W2S3Te (space group P-6m2), P3m1 order with 15% unlike pairs / PBE+D3(BJ) / configurational energy relative to the ordered P3m1 structure containing 20% unlike pairs: 5.073 meV per atom
Hf2Sn2S7Se (space group No. 8) / SevenNet-l3i5 (machine-learned potential) / formation energy from the elements: -0.94 eV atom⁻¹
ordered Si0.5Ge0.25Sn0.25 (space group No. 160), +1% strain applied along the [0001] axis / revTPSS / density of electronic states g(E) within roughly 0.2 eV on either side of the Fermi level: 0.070 states/eV per atom
pyrargyrite Ag3SbS3 (space group R3c), -1.2% biaxial strain in the (0001) plane / DFT-LDA / unit cell dimension a: 10.31 angstrom / unit-cell parameter c: 9.280 angstrom / ρ: 6.310 g/cm3 / avg. NN distance rNN: 2.401 angstrom / shortest bond length from Ag to its first coordination sphere: 2.383 angstrom / longest Ag bond length in the first coordination shell: 2.634 angstrom; vs measured: unstrained Ag3SbS3 (R3c): density 5.85 g/cm³; unstrained Ag3SbS3 (pyrargyrite, R3c): a = 11.052, c = 8.718 Å (299 K, X-ray diffraction)
ReFePt4Ga2 (space group No. 166) / PET-OMat-S (machine-learned potential) / min. optical phonon freq. at Γ (imag. as negative): 16.20 1/cm
Nb4Te3SSe4, sheet, uniaxial strain εxx = +3.2%, x ∥ shortest lattice vector / DFT (PBE) / theoretical Eg: 0.00 eV
HgCdSeTe (space group Pmm2) / PBE+D3(BJ) / mean atomic volume: 31.7 Å³/atom
CoAuSi2 (space group No. 31), -2.4% strain applied along the [100] axis / DFT (PBEsol) / theoretical Eg: 0.00 eV
rock-salt LiBr (space group No. 225) / DFT-LDA / mean atomic volume: 18.8 Å³/atom; vs measured: volume 20.81 Å³/atom (diffraction)
Mg5ZnO6 (space group No. 12), (010) in-plane biaxial strain of -0.75% / DFT (PBE) / E_strained − E_unstrained: 1.342 meV per atom / half-trace of the in-plane stress tensor (compression negative): -2.702 GPa
TiVO4 (space group No. 65) / DFT (PBEsol) / ρ: 4.458 g/cm3 / avg. NN distance rNN: 1.925 angstrom / unit cell dimension a: 6.455 angstrom / unit-cell parameter b: 6.514 angstrom / unit-cell parameter c: 2.884 angstrom / average V-site bond length (6 nearest neighbors): 1.925 angstrom
ordered Si0.5Ge0.5 (space group No. 156), under 4 GPa / PET-MAD-S 1.6 (machine-learned potential) / mean atomic volume: 20.5 Å³/atom